Calculated properties

With LDA, we obtain for InSc$_{2}$N$_{3}$ (C2/m) (-2.4% biaxial strain in the (001) plane) a volume of 11.0 Å³/atom. With rigid-ion Morse (force field), we obtain for ZrSiO4 (I41/amd) a volume of 10.9 Å³/atom. In the lab, ZrSiO4 (I41/amd) shows a volume of 10.99 Å³/atom (diffraction).